First-principles data

In experiments on Rb2W3O9(TeO3) (P31c), the volume is 15.46 Å³/atom (diffraction).
Task: estimate the DFT-r2SCAN result for Rb2W3O9(TeO3) (P31c).
Answer: volume per atom 16 Å^3/atom

Q: What does DFT-r2SCAN give for monoclinic Na2TbScSe4 (#10)?
A: The volume per atom is 24 Å^3/atom.

In the lab, C18H16IS8 (P-1) shows a volume of 12.78 Å³/atom (293 K, diffraction).
Q: What does r2SCAN+rVV10 give for triclinic C18H16IS8 (#2)?
A: The volume per atom is 12 Å^3/atom.

In the lab, Sr2Pb2CuFeO6 (Pmc21) shows a volume of 15.34 Å³/atom (diffraction).
Q: What does r2SCAN+U give for orthorhombic Sr2Pb2CuFeO6 (#26)?
A: The volume per atom is 16 Å^3/atom.

Q: What does DFT-r2SCAN give for monoclinic Co5Rh2 (#15)?
A: The volume per atom is 12 Å^3/atom.

Task: estimate the DFT-r2SCAN result for rhombohedral La3Rh8Pt (#166).
Answer: volume per atom 18 Å^3/atom

Task: estimate the r2SCAN+U+rVV10 result for KBaMnBr5 (C2/c).
Answer: volume per atom 39 Å^3/atom

Task: estimate the r2SCAN+U result for tetragonal YbMnO4 (#141).
Answer: volume per atom 13 Å^3/atom

Task: estimate the DFT-r2SCAN result for Ni2Au2Zn3 (C2/m).
Answer: volume per atom 14 Å^3/atom

Task: estimate the DFT-r2SCAN result for monoclinic Mn2Co (#12).
Answer: volume per atom 13 Å^3/atom

Q: What does DFT-r2SCAN give for monoclinic CoNi6Zn3 (#11)?
A: The volume per atom is 11 Å^3/atom.

Task: estimate the r2SCAN+rVV10 result for hexagonal BaTiTe3 (#194).
Answer: volume per atom 32 Å^3/atom

Q: What does DFT-r2SCAN give for rhombohedral Y3Ir8Cu (#160)?
A: The volume per atom is 17 Å^3/atom.

Q: What does DFT-r2SCAN give for orthorhombic MnRh5B2 (#71)?
A: The volume per atom is 12 Å^3/atom.

Q: What does DFT-r2SCAN give for orthorhombic Hf2Fe3Ga4 (#69)?
A: The volume per atom is 15 Å^3/atom.

Task: estimate the DFT-r2SCAN result for rhombohedral Cu3Ni3Te8 (#166).
Answer: volume per atom 23 Å^3/atom

Task: estimate the r2SCAN+rVV10 result for triclinic C23H13Cl2NO (#2).
Answer: volume per atom 10 Å^3/atom

As measured, C2H10K4N2OPbSe4 (P-1) has a volume of 16.93 Å³/atom (100 K, diffraction).
Q: What does r2SCAN+rVV10 give for triclinic C2H10K4N2OPbSe4 (#2)?
A: The volume per atom is 17 Å^3/atom.

Q: What does DFT-r2SCAN give for cubic Ra2MgReO6 (#225)?
A: The volume per atom is 14 Å^3/atom.

Task: estimate the DFT-r2SCAN result for orthorhombic Mg8ZnGa2 (#71).
Answer: volume per atom 20 Å^3/atom

Task: estimate the DFT-r2SCAN result for orthorhombic V2Rh3Pt3 (#47).
Answer: volume per atom 14 Å^3/atom

Q: What does r2SCAN+rVV10 give for monoclinic SrCaMg2Cl8 (#10)?
A: The volume per atom is 25 Å^3/atom.

Q: What does DFT-r2SCAN give for hexagonal HfAuZn (#194)?
A: The volume per atom is 17 Å^3/atom.

Task: estimate the DFT-r2SCAN result for Li2RhO3 (Fddd).
Answer: volume per atom 9 Å^3/atom